Simulation summary

| compound | space group | system | expt. | functional | work function [eV] |
|---|---|---|---|---|---|
| tetragonal IrNiCuAl3 | #99 | (110)-oriented surface, 8.4 Å slab | - | r²SCAN | 4.87 |
| copper | - | (111)-oriented surface, 16.5 Å slab | work function 4.9 eV (fcc, (111) face, STM local work function spectroscopy) | LDA | 5.16 |